DFT results

Within r2SCAN+rVV10, Ba2Sn3Sb6 (Pnma) is found to have a modulus of rigidity (G) of 22 GPa and a Young's modulus of elasticity of 54 GPa.
Within DFT-r2SCAN, Y7Pd8AuBi8(100) surface (F-43m) is found to have a γ_surf of 0.91 J m-2.
Y17Bi6AlO36 (P1) was studied in r2SCANh, where its enthalpy of formation equals -3.10 eV atom⁻¹.
Within DFT-r2SCAN, Sc2Mg4Co (I4/mmm) is found to have a computed electronic band gap of 0.00 eV.
SrGdBi (I4/mmm) was studied in DFT (LDA), where its specific surface energy of the easiest face in its most favourable termination equals 0.42 J m-2 and its work function of the most stable termination of the lowest-energy surface equals 2.32 eV.
Within r2SCAN+rVV10, a neutral Se-site vacancy in Zn2BeSe3 (I-4m2) is found to have a ΔM_tot per vacancy of 0.00 μ_B.
Within DFT-r2SCAN, Ag2SiTe2Se(010) surface (Imm2) (slab: large) is found to have a r2SCAN-calculated oxygen adsorption energy ΔE_O of 0.204 eV.
Within DFT-r2SCAN, a dilute S solute in orthorhombic iridium monosilicide is found to have a Si-site substitutional solution enthalpy of S of 0.73 eV, a ΔH_sol(S on Si site) at saturation of 1.43 eV, a S_Si defect relaxation volume ΔV_rel of 1.8 Å3 and a binding energy between a vacancy and substitutional sulfur on the silicon site of 0.52 eV.
Li2CaAg(110) surface (Pnna) was studied in DFT-r2SCAN, where its γ_surf equals 0.59 J m-2.
BaPt (P63/mmc) (pH: 1) was studied in a Pourbaix diagram (r2SCAN, with tabulated energies of ions and oxides), where its thermodynamic driving force for aqueous decomposition at pH 1 and a potential of 0.8 V equals 2.93 eV atom⁻¹, its proportion of atoms other than O and H forming aqueous or gaseous species at 0.8 V and pH 1 equals 50 % and its V(O-containing solid products)/V(parent) at pH 1, E = 0.8 V equals 0.0.
cadmium orthosilicate (Pnma) (atoms: as cut) was studied in G₀W₀@r2SCAN, where its computed Eg^G₀W₀ equals 4.31 eV.
Li2SnTeO6 (Pnn2) was studied in r2SCAN+rVV10, where its V/N equals 10.8 Å^3/atom. As measured, it has a volume of 10.89 Å³/atom (diffraction).
YRh3 (P63/mmc) was studied in DFT-r2SCAN, where its V/N equals 17.1 Å^3/atom.
Within DFT-r2SCAN, PdAg24Sn7 (Imm2) is found to have a computed electronic band gap of 0.00 eV.
LiZr31Ga16 (Fmm2) was studied in DFT-r2SCAN, where its computed electronic band gap equals 0.00 eV.
Within HSE06 (with r2SCAN's spin-orbit coupling added), double perovskite Ba2YBiO6 (Fm-3m) (gap: HSE06, wavelength: 589, thickness: 500) is found to have a computed electronic band gap Eg with SOC included of 3.97 eV and a computed band gap indirectness with SOC (E_dir − Eg) of 0.01 eV.